DFT results

Q: What does r2SCAN give for Sr2CuSi3(110) in Fmmm?
A: The specific surface energy is 0.99 J/m².

Task: estimate the HSE06 result for La2B4O9 in P-1.
Answer: volume per atom 10.3 Å^3/atom

Task: estimate the r2SCAN result for Ni2MnGa in I4/mmm.
Answer: volume per atom 12.0 Å^3/atom

Q: What does a fit to the RPA's screening (on r²SCAN's bands) give for ZrGeO4 in I41/a?
A: The range-separation parameter μ is 1.50 Å⁻¹.

Q: What does r²SCAN+rVV10 give for Y2Ir2Sn in P4/mbm?
A: The volume per atom is 21.2 Å^3/atom.

Q: What does r²SCAN+U give for HfSnO4 in P2/c?
A: The elastic shear modulus is 88 GPa and the elastic modulus (E) is 230 GPa.

Task: estimate the r²SCAN+rVV10 result for Y6IrSe5 in C2/m.
Answer: elastic shear modulus 43 GPa and elastic modulus (E) 107 GPa

Task: estimate the r2SCAN result for Zr6RuO in R-3.
Answer: E_form -0.69 eV atom⁻¹

Task: estimate the Boltzmann equation in r²SCAN+U result for LaMoO3 in Pnma (temperature: 300) (remark: without scattering by spins).
Answer: isotropically averaged lattice contribution to the thermal conductivity at 300 K (DFT+U, r2SCAN functional) 5.25 W m⁻¹ K⁻¹, lattice thermal conductivity along the least conductive direction at 300 K (BTE, r2SCAN+U) 5.04 W m⁻¹ K⁻¹ and lattice thermal conductivity anisotropy κ_max/κ_min at 300 K (r2SCAN+U, BTE) 1.07

Task: estimate the r2SCAN result for MnIr2 in Cm.
Answer: density ρ 17.36 g/cm3, energy relative to competing phases 46 meV atom⁻¹, atomisation energy per atom 6.10 eV atom⁻¹ and density of states at the Fermi energy 0.64 per eV per atom

Q: What does PBEsol give for In4Se3 in Pnnm?
A: The E_form is -0.40 eV atom⁻¹.

Task: estimate the Meep, on r²SCAN result for Mg4CuIn3 in P4/mmm.
Answer: extinction ratio of the wire-grid polariser at a wavelength of 365 nm 25.7 dB and TM transmittance of the wire-grid polarizer at 365 nm 81 %

Q: What does r²SCAN+U give for V2Si4O11 in P-1 (remark: the magnetic order is undecided)?
A: The total magnetic moment per atom is 0.00 μ_B/atom.

Q: What does r2SCAN give for YZr4N5 in I4/m?
A: The density ρ is 6.97 g/cm3, the energy relative to competing phases is 30 meV atom⁻¹, the atomisation energy per atom is 7.01 eV atom⁻¹ and the density of states at the Fermi energy is 0.31 per eV per atom.

Task: estimate the r²SCAN+rVV10 result for WC-type HfS(10-11).
Answer: specific surface energy 2.03 J/m²

Q: What does r²SCAN+U give for CaCr(PO4)2 in C2/m?
A: The bulk modulus is 86 GPa.

Q: What does HSE06 with spin-orbit coupling give for CsAgGeF6 in P312?
A: The difference between the direct and fundamental band gaps (HSE06+SOC) is 0.00 eV and the spin–orbit lowering of the HSE06 gap E_g is 0.12 eV.

Task: estimate the Boltzmann equation in r²SCAN+U+rVV10 result for Cu(IO3)2 in P21 (remark: without scattering by spins).
Answer: smallest eigenvalue of the κ_lat tensor (r2SCAN+U+vdW, T = 300 K) 1.56 W m⁻¹ K⁻¹, lattice thermal conductivity anisotropy ratio κ_max/κ_min at 300 K (dispersion-corrected r2SCAN+U) 1.75 and average κ_L at 300 K (r2SCAN+U+vdW) 2.06 W m⁻¹ K⁻¹

Q: What does r2SCAN give for Ba3W2O9 in R-3c?
A: The volume per atom is 14.9 Å^3/atom.
In experiments on Ba3W2O9 (R-3c), the volume is 14.80 Å³/atom (diffraction).

Q: What does r2SCAN give for YFe5Ga7 in Imm2?
A: The maximum atomic magnetic moment μ_max is 2.73 Bohr magnetons, the magnetisation μ_0M is 0.71 T, the absolute spin polarisation at the Fermi level is 29 % and the magnetic energy difference ΔE = E_other − E_FM (lowest-energy other order) is 26 meV per magnetic atom.

Q: What does r²SCAN+rVV10 give for the (112) surface of Ra2MgO3 in Immm?
A: The specific surface energy is 0.34 J/m².

Q: What does r2SCAN give for cubic Bi2Sn2O7?
A: The total magnetic moment per atom is 0.00 μ_B/atom.

Q: What does r2SCAN give for Mg3ZnS4 in Pmn21 (temperature: 300)?
A: The c-axis κ_lat at 300 K from first-principles Boltzmann transport (r²SCAN) is 14.48 W m⁻¹ K⁻¹.

Q: What does r2SCAN give for Nb3AsTe3 in P63/m?
A: The total magnetic moment per atom is 0.00 μ_B/atom.

Q: What does r²SCAN+U+rVV10 give for Fe2O(BO3) in P21/c?
A: The maximum atomic magnetic moment μ_max is 3.95 Bohr magnetons, the magnetisation μ_0M is 0.00 T and the magnetic energy difference ΔE = E_other − E_FM (lowest-energy other order) is -47 meV per magnetic atom.

Task: estimate the r2SCAN result for TaMnPd6(112) in P4/mmm.
Answer: specific surface energy 1.68 J/m²

Task: estimate the r²SCAN+rVV10 result for RbHSeO4 in P212121.
Answer: theoretical E_gap 4.69 eV

Task: estimate the r²SCAN+rVV10 result for the (10-17) surface of Zr2Nb2C3 in R-3m.
Answer: work function Φ 4.00 eV

Q: What does r²SCAN+rVV10 give for HfMoTc in Cmcm?
A: The volume per atom is 16.6 Å^3/atom.

Q: What does AMSET in r²SCAN give for CdAlSbTe in R3m (temperature: 300, carriers: holes, doping: 19)?
A: The hole mobility at 300 K (AMSET) is 106 cm2/V·s, the Seebeck coefficient calculated with AMSET at 300 K and a hole concentration of 10¹⁹ cm⁻³ is 310 μV K⁻¹ and the p-type PF_max (AMSET, 300 K) is 25.4 μW/(cm K²).

Q: What does r2SCAN give for Nb4W5 in I4/mmm?
A: The energy width of the hyperbolic regime is 0.00 eV, the chroma C* is 3, the lightness L* is 79.9, the CIELAB a* is 2, the b* is 2 and the smallest principal value of ħω_p is 6.45 eV.

Q: What does r2SCAN give for perovskite CaMnO3(121) in Pnma?
A: The ionization energy is 6.36 eV.